1. Ta₂NbMo₈(001) slab (C2/m), 6.8 Å film: DFT-PBEsol electronic density of states near the Fermi level (within about 0.2 eV) 1.010 states/eV per atom
2. ordered Si₀.₅Ge₀.₅(010) slab (Pnnm), 11.8 Å film, hydrogen-capped: DFT-PBEsol ionization potential (IP) 4.46 eV
3. Na₂BiSbTe₄ (P2/m), substitutional Ti on the Sb site (Ti_Sb), 1 in 4: rMS-RPBEl cell spin magnetic moment 1 Bohr magnetons, max. atomic spin moment ms 0.938 Bohr magnetons
4. TiHfZrTaSe₈ (Cm): MS-B86bl (remark: doubtful: it includes the strain energy of another functional's geometry) E_mix (ref. TiHf₂TaSe₈ and TiZr₂TaSe₈, both C2/m) -0.200 meV atom⁻¹
5. diarsenic triselenide (As₂Se₃) (C2/m), substitutional Co on the As site (Co_As) (3-fold site), 1 in 12: MACE-MPA-0 (machine-learned potential) (remark: doubtful: it includes the strain energy of another functional's geometry) substitutional energy 0.24 eV
6. Tl₆AsPO₈ (P3): DFT-r2SCAN mean atomic volume 20.6 A^3/atom
7. YSi₃ (I4/mmm), substitutional Hf on the Y site (Hf_Y) (site 1 of 2), 25% Hf: DFT-PBEsol electronic density of states near the Fermi level (within about 0.4 eV) 0.414 states/eV per atom
8. ScSiGeTaO8 (I-4m2), Nb substituting for Ta, 1 in 4: SevenNet-l3i5+D3(BJ) (machine-learned potential) substitutional energy 1.21 eV
9. distrontium stannate (Sr₂SnO₄) (P4₂/ncm), substitutional Bi on the Sr site (Bi_Sr), 1 in 8: r²SCAN+rVV10 calculated largest gap near EF 3.093 eV, calculated ε(lowest unoccupied) − ε(highest occupied) 0.000 eV [experimental value: undoped Sr2SnO4 (Cmce): optical gap 4.6 eV (roughly, at an unstated temperature, by optical absorption)]
10. PuIr₂Si₂ (P4/nmm): DFT-r2SCAN (remark: not the ground state) mean atomic volume 16.8 A^3/atom
11. In5Ga3Se5S3 (P3m1): optPBE-vdW calculated largest gap near EF 0.552 eV, calculated ε(lowest unoccupied) − ε(highest occupied) 0.552 eV
12. W₃MoS₃Se₅ (P3m1), neutral Se vacancy (V_Se) (site 5 of 5), 36-atom cell, from the pure elements: optB88-vdW (remark: doubtful: it includes the strain energy of another functional's geometry) E_f 2.52 eV